First-principles data

revPBE run on Al2ZnO4 spinel (remark: the highest of several) finished: long-wavelength LO phonon frequency ω_LO = 776 1/cm
HSE06 hybrid DFT run on inverse spinel Fe3O4 finished: computed minimum direct band gap = 0.98 eV
rVV10 run on NaCl-type BaO finished: shear modulus of a randomly oriented polycrystal = 37.8 GPa, isotropic Young's modulus = 97.0 GPa, Poisson coefficient ν in the isotropic approximation = 0.282, C11 = 132 GPa, C12 = 45.3 GPa, C13 = 45.3 GPa [experiment: shear modulus 35.55 GPa (rock salt, single crystal, 298 K, Hill average from single-crystal constants, ultrasonic pulse), Poisson's ratio 0.256 (rock salt, single crystal, 298 K, Hill average from single-crystal constants, ultrasonic pulse), C11 125.7 GPa (single crystal, 293 K, ultrasonic), C12 48.1 GPa (single crystal, 293 K, ultrasonic)]
CAM-B3LYP run on Y3Fe5O12 (yttrium iron oxide) (space group Ia-3d), geometry optimized at the r²SCAN+U level finished: computed energy band gap = 6.3 eV [experiment: band gap 2.8 eV]
DFT (PBE) run on GdSi (space group Pnma) finished: lattice parameter along the a axis = 8.024 Å, b = 3.869 Å, c-axis length = 5.769 Å [experiment: a = 7.973, b = 3.858, c = 5.753 Å (diffraction, on the paper's own axes)]
DFT (PBE) run on A15 V3Ge (space group Pm-3n) finished: formation energy per atom = -0.3 eV per atom [experiment: formation enthalpy -141.2 kJ/mol (cubic, 298 K)]
r2SCANh run on MgCr2O4 (space group Cmcm) finished: spin moment at the Cr site = 2.38 μB [experiment: MgCr2O4 (I41/amd): ordered moment 2.08 μB (for Cr, neutron diffraction)]
HSE06 hybrid DFT run on CdCl2 (cadmium chloride) (space group R-3m) finished: highest Γ-point phonon frequency including LO-TO splitting = 230 1/cm
optB88-vdW run on cubic Sc2O3 (space group Ia-3) finished: atomic volume = 12 A^3/atom [experiment: volume 11.80 Å³/atom (diffraction)]
vdW-DF2 run on Bi2I4O13 (space group P212121) finished: lattice parameter along the a axis = 5.923 Å, b = 12.742 Å, c-axis length = 17.431 Å [experiment: a = 5.683, b = 12.394, c = 16.849 Å (163 K, diffraction, on the paper's own axes)]
vdW-DF3-opt2 run on NaScSe2O6 (space group Pnma) finished: computed energy band gap = 3.8 eV [experiment: optical gap 5.5 eV (298 K, UV-vis diffuse reflectance)]
r2SCAN meta-GGA run on ErVO4 (erbium vanadium oxide) (space group I4_1/amd) finished: atomic volume = 13 A^3/atom [experiment: volume 13.17 Å³/atom (diffraction)]
rev-vdW-DF2 run on chromite (Cr2FeO4) finished: formation energy per atom = -1.8 eV per atom [experiment: formation enthalpy -1446.4 kJ/mol (spinel, 298 K)]
LAK run on Bi3TeO9B (space group P6_3) finished: formation energy per atom = -1.6 eV per atom
vdW-DF3-opt2 run on rock-salt LiCl (space group Fm-3m) finished: ω_TO(Γ) = 204 1/cm [experiment: zone-centre TO phonon 191.1 cm⁻¹]
r2SCAN+rVV10 run on NbN (niobium nitride) (space group Fm-3m) finished: formation energy per atom = -1.2 eV per atom [experiment: NbN (phase not stated): formation enthalpy -59 kcal/mol (298 K)]